AgTi3 in No. 221 by r2SCAN meta-GGA -> atomic volume 17 Å³/atom [experiment: AgTi3 (P4/mmm): volume 17.31 Å³/atom (diffraction)]
(010)-oriented In3PAsSb surface in No. 8, film 6.5 angstroms in thickness by PW91 -> conduction band minimum below the vacuum level 4.4 eV